formula & space group & case & functional & remark & result & experiment \\
\hline
zinc-blende GeSi & F-43m, No. 216 & uniaxially strained by +3.6% along [001] & DFT-LDA & - & min. optical phonon freq. at Γ (imag. as negative) 402.7 cm-1 & - \\
Au6InPd & I4/mmm, No. 139 & - & HSE & - & calculated E_g 0.00 eV & - \\
S6TeZn7 & Imm2, No. 44 & - & Stillinger-Weber (force field) & - & V/N 21.2 A^3/atom & - \\
Ti5Ta & P-62m & - & PET-OMAD-S (machine-learned potential) & - & V/N 16.9 A^3/atom & - \\
BaLi2Te2 & I4/mmm, No. 139 & - & LDA (VWN) & doubtful & average electron effective mass 0.39 m_0 & - \\
chalcopyrite silver aluminum selenide & - & uniaxially strained by +1% along [100] & DD-RSH-CAM & - & calculated E_g 2.81 eV & unstrained AgAlSe2 (I-42d): band gap = 2.7 eV (powder, diffuse reflectance) \\
MnP-type platinum silicide & - & - & r²SCAN & - & min. optical phonon freq. at Γ (imag. as negative) -28.63 cm-1 & - \\
AgAl & P4/nmm, No. 129 & - & EAM (force field) & - & maximum phonon frequency at Γ (simulation cell) 236.5 cm-1 & - \\
VZn3 & Fm-3m & - & SevenNet-0 (machine-learned potential) & - & E_form 0.08 eV atom⁻¹ & - \\
O4PtSr2 & Cmmm, No. 65 & - & GGA-PBEsol & - & min. optical phonon freq. at Γ (imag. as negative) 85.24 cm-1 & - \\
Mo3N & P-6m2, No. 187 & - & GGA-PBEsol & - & E_form -0.15 eV atom⁻¹ & - \\
Co5SbTe2 & I4/mmm & - & DFT-LDA & - & DOS within ~0.2 eV of E_F 1.528 states/eV per atom & - \\
KSTl & P3m1, No. 156 & - & GGA-PBEsol & - & ε(0) 9.9 & - \\
H2SeSr2 & P-3m1, No. 164 & - & HSE & - & E_form -1.23 eV atom⁻¹ & - \\
Cu2GePd3 & Cmmm, No. 65 & ε = -3% along [010], all other strain components zero & HSE & without LO-TO splitting & highest Γ-point phonon frequency 229 cm-1 & - \\
2H-silicon carbide & P6_3mc, No. 186 & under +2.25% shear between [11-20] and [1-100] & r²SCAN & - & calculated lowest direct bandgap 4.385 eV & unstrained SiC (3C, F-43m): smallest direct gap = 6.0 eV (298 K) \\
GaB2Sb3 & Imm2 & - & rVV10 & doubtful: the gap is so narrow that the bands may be crossed or inverted & calculated lowest direct bandgap 0.516 eV & - \\
MoNb2Ru & Fm-3m, No. 225 & - & GGA-PBEsol & - & V/N 15.8 A^3/atom & - \\
stannite Cu2HgSe4Sn & I-42m, No. 121 & under +3% shear between [001] and [110] & HSE & - & calculated lowest direct bandgap 0.281 eV & unstrained Cu2HgSe4Sn (stannite, I-42m): band gap = 0.17 eV (300 K, direct) \\
HfTi3C4 & Pm-3m & - & WC & - & calculated E_g 0.00 eV & - \\
CuGaMg4 & I422, No. 97 & under biaxial strain of -1.5% in the (100) plane & r²SCAN+SOC & - & V/N 18.7 A^3/atom & - \\
Ga2Al4N5P & P3m1 & - & HSE & without LO-TO splitting & highest Γ-point phonon frequency 820 cm-1 & - \\
hafnium germanate (HfGeO4) & C222_1, No. 20 & - & MACE-MPA-0 (machine-learned potential) & - & V/N 25.3 A^3/atom & HfGeO4 (I41/a): volume = 10.34 Å³/atom (diffraction) \\
Ag2Nb3 & I4/mmm, No. 139 & - & r²SCAN & - & bulk resistivity × MFP, c direction 13.51 10⁻¹⁶ Ω m² & - \\